Computed values

Within MACE-MPA-0 (machine-learned potential), tetragonal BaSrCo$_{4}$P$_{8}$ (P4/mmm) is found to have a V/N of 17.1 Å^3/atom.
Bi<sub>2</sub>Ba<sub>4</sub>O (I4mm) was studied in DFT-PBEsol, where its V/N equals 36.3 Å^3/atom.
Within r2SCAN+rVV10, ZnNi<sub>2</sub>Mn (Fm-3m) is found to have a V/N of 11.7 Å^3/atom.
Within MEAM (force field), Pt<sub>3</sub>Fe (P6<sub>3</sub>/mmc) is found to have a V/N of 14.2 Å^3/atom. Experiment gives Pt3Fe (Pm-3m) a volume of 14.42 Å³/atom (diffraction).
ThNa<sub>2</sub>F<sub>6</sub> (P321) was studied in PET-MAD-S 1.6+D3(BJ) (machine-learned potential), where its V/N equals 12.8 Å^3/atom.
LaPtGa2Al4 (P4/mmm) was studied in rMS-RPBEl, where its V/N equals 19.1 Å^3/atom.
Within PET-MAD-S 1.6+D3(BJ) (machine-learned potential), RbMg3CdP3 (Pmm2) is found to have a V/N of 23.9 Å^3/atom.
BiSn<sub>2</sub>Cs<sub>6</sub>Sb<sub>5</sub> (P1) was studied in DFT-r2SCAN, where its V/N equals 46.0 Å^3/atom.
Be<sub>2</sub>MgS<sub>3</sub> (Cc) was studied in DFT-r2SCAN, where its V/N equals 16.9 Å^3/atom.
Within PET-OMAD-S+D3(BJ) (machine-learned potential), BiSn<sub>2</sub>SbSe<sub>2</sub>S<sub>3</sub> (Cm) is found to have a V/N of 24.9 Å^3/atom.
Within DFT-r2SCAN, AcHO<sub>2</sub> (P2<sub>1</sub>) is found to have a V/N of 14.7 Å^3/atom.
Cu<sub>2</sub>Pt<sub>3</sub>W (P4/mmm) was studied in DFT-PBEsol, where its V/N equals 13.9 Å^3/atom.